{"formula": "Ca2MgSbAs", "sg": "#36", "xc": "DFT-PBEsol", "volume [Å3/atom]": 26.3}
{"formula": "Na2ThAs2", "sg": "#164", "xc": "PET-OMat-S (machine-learned potential)", "volume [Å3/atom]": 26.8}
{"formula": "La2AsO2", "sg": "I4/mmm", "xc": "SCAN+rVV10", "volume [Å3/atom]": 21.2}
{"formula": "Cs2SrCdBr6", "sg": "#225", "xc": "PET-MAD-S 1.6 (machine-learned potential)", "volume [Å3/atom]": 37.8}
{"formula": "CdLu3N", "sg": "Pm-3m", "xc": "DFT-PBEsol", "volume [Å3/atom]": 19.8}
{"formula": "Ta3W6NbMo2", "sg": "#71", "xc": "r2SCAN+D3(BJ)-ATM+SOC", "volume [Å3/atom]": 16.3}
{"formula": "theta-manganese mononitride", "sg": "#139", "xc": "optPBE-vdW", "volume [Å3/atom]": 9.0}
{"formula": "AgInTe2", "sg": "C2", "xc": "DFT-PBEsol", "volume [Å3/atom]": 33.0, "measured": "AgInTe2 (I-42d): volume = 33.02 Å³/atom (diffraction)"}
{"formula": "Ge6SiC", "sg": "R3m", "case": "+1% uniaxial strain along [0001]", "xc": "hybrid DFT (HSE06)", "volume [Å3/atom]": 19.9}
{"formula": "InGaSSe", "sg": "P3m1", "case": "-0.75% biaxial strain in the (0001) plane", "xc": "DFT (LDA)", "volume [Å3/atom]": 23.8}
{"formula": "ZnCd2C3N6", "sg": "#12", "case": "(010) biaxial strain, ε = -1%", "xc": "optB88-vdW", "volume [Å3/atom]": 12.6}
{"formula": "strontium zincate", "sg": "#166", "xc": "hybrid DFT (HSE06)", "volume [Å3/atom]": 19.0, "measured": "SrZnO2 (Pnma): volume = 13.90 Å³/atom (diffraction)"}
{"formula": "FeCo3Sn8", "sg": "#89", "xc": "DFT (r2SCAN)", "remark": "doubtful: a missing or small moment may come from starting with too little spin, or none", "volume [Å3/atom]": 18.0}
{"formula": "MnFe2Hf3Sb6", "sg": "#162", "xc": "hybrid DFT (HSE06)", "volume [Å3/atom]": 20.8}
{"formula": "Bi2OS2", "sg": "#129", "case": "(110) biaxial strain, ε = +3%", "xc": "rVV10", "volume [Å3/atom]": 23.9}
{"formula": "CdYAsSe", "sg": "R3m", "xc": "DFT (LDA)", "volume [Å3/atom]": 29.4}
{"formula": "LaCuOS", "sg": "Cmme", "xc": "DFT-PBEsol", "volume [Å3/atom]": 17.6, "measured": "LaCuOS (P4/nmm): volume = 17.00 Å³/atom (diffraction)"}
{"formula": "Gd2S3-type scandium sesquioxide", "sg": "#62", "xc": "HISS", "volume [Å3/atom]": 10.2, "measured": "Sc2O3 (Ia-3): volume = 11.80 Å³/atom (diffraction)"}
{"formula": "β-strontium dibromide", "xc": "DFT-PBEsol", "volume [Å3/atom]": 32.5, "measured": "SrBr2 (P4/n): volume = 32.22 Å³/atom (diffraction)"}
{"formula": "TiMn2Si", "sg": "#225", "xc": "DFT (r2SCAN)", "remark": "doubtful", "volume [Å3/atom]": 11.9}
{"formula": "Sr2N2Cl", "sg": "C2/c", "xc": "DFT (r2SCAN)", "volume [Å3/atom]": 19.9}
{"formula": "Pd6CuNiZn4", "sg": "I4/mmm", "xc": "hybrid DFT (HSE06)", "remark": "doubtful: a missing or small moment may come from starting with too little spin, or none", "volume [Å3/atom]": 13.8}
{"formula": "PtCuAl2", "sg": "#67", "xc": "r2SCAN+SOC", "volume [Å3/atom]": 13.7}
{"formula": "Y3Au2Ga", "sg": "#123", "case": "uniaxial strain ∥ [100]: -0.75%", "xc": "HSE12s+SOC", "volume [Å3/atom]": 23.1}
{"formula": "SrHN", "sg": "Cmcm", "xc": "DFT-PBEsol", "volume [Å3/atom]": 14.6}
{"formula": "KZnAs", "sg": "#187", "xc": "rSCAN", "volume [Å3/atom]": 26.2, "measured": "KZnAs (P63/mmc): volume = 26.43 Å³/atom (diffraction)"}
{"formula": "Zr5TiSi4", "sg": "#83", "xc": "DFT (r2SCAN)", "volume [Å3/atom]": 18.2}
{"formula": "CoAuBi3", "sg": "P21/m", "case": "+2% biaxial strain in the (001) plane", "xc": "DFT (r2SCAN)", "volume [Å3/atom]": 25.2}
{"formula": "Rb2PbGeBr6", "sg": "#148", "case": "under an applied pressure of 3 GPa", "xc": "SevenNet-l3i5 (machine-learned potential)", "volume [Å3/atom]": 32.8}
{"formula": "PtNi2Ga", "sg": "#123", "xc": "HSEsol", "volume [Å3/atom]": 12.3}
{"formula": "Ta3W2Ru", "sg": "#156", "xc": "DFT-PBEsol", "volume [Å3/atom]": 16.1}
{"formula": "CdHg2Zn2Se5", "sg": "#160", "case": "(0001) biaxial strain, ε = +1.2%", "xc": "DFT (r2SCAN)", "volume [Å3/atom]": 27.0}